Simulation summary

Y3Sb5O12 (I213) / r²SCAN / computed band-gap energy: 2.58 eV
ScAsO3 (R-3, No. 148) / HSE / computed band-gap energy: 4.15 eV
ThMg16Si7O32 (I-42m, No. 121) / r2SCAN0 / computed band-gap energy: 7.76 eV
AlMgTbTe4 (Pnma, No. 62) / an optimally tuned hybrid (remark: 4f levels left out) / computed band-gap energy: 2.32 eV
nickel tellurite (P6_322, No. 182) / r2SCAN+U / computed band-gap energy: 3.03 eV
NiCu2SiTe4 (I-42m, No. 121) / HSE / computed band-gap energy: 0.00 eV
Ti5Sr4K2O14Cl2 (Fmm2, No. 42) / r2SCAN+rVV10 / computed band-gap energy: 2.24 eV
Al3YC3 (Pnma, No. 62) / HSE / computed band-gap energy: 0.76 eV
La2Mo3O12 (P-421m) / r²SCAN / computed band-gap energy: 4.17 eV; vs expt.: La2Mo3O12 (crystalline La2Mo3O12 with isolated MoO4 tetrahedra, C2/c): band gap 3.6 eV (powder, diffuse reflectance)
Sn2MgCa2Li2Te6 (R3m, No. 160) / HSE / computed band-gap energy: 1.14 eV
chalcopyrite lithium gallium telluride (I-42d, No. 122) / DD-RSH-CAM with spin-orbit coupling / computed band-gap energy: 2.68 eV; vs expt.: band gap 2.31 eV (chalcopyrite)
YAsO4 (Cmcm) / HSE / computed band-gap energy: 5.87 eV
LiZn8GaSe2S8 (P21) / HSE / computed band-gap energy: 2.96 eV
Mg4In4SiTe12 (I-4) / HSE / computed band-gap energy: 1.62 eV
InZnPS (R3m, No. 160) / HSE / computed band-gap energy: 1.72 eV
GdTlSe2 (P6_3/mmc, No. 194) / HSE / computed band-gap energy: 1.89 eV
Bi2CaS4 (R-3m, No. 166) / HSE / computed band-gap energy: 2.22 eV
Ga2V4O9 (P-3c1) / r²SCAN / computed band-gap energy: 0.48 eV
Be2Si2C3 (P-4m2) / DD-r2SCANH / computed band-gap energy: 1.44 eV
U8HgSr7Ba16O48 (I4/mmm, No. 139) / r²SCAN / computed band-gap energy: 1.97 eV
lanthanum orthotellurate (P2_12_12_1, No. 19) / HSE / computed band-gap energy: 5.01 eV; vs expt.: band gap 4.3 eV (powder, diffuse reflectance)
CaTa2O7H2 (Amm2, No. 38) / HSE / computed band-gap energy: 3.93 eV
ordered AlSb0.5P0.5 (I-42d, No. 122) / G0W0 with spin-orbit coupling / computed band-gap energy: 1.99 eV
tin diselenide (P2/m, No. 10) / r2SCAN+rVV10 / computed band-gap energy: 0.65 eV; vs expt.: SnSe2 (P-3m1): band gap 1.23 eV (piezoreflectance and absorption)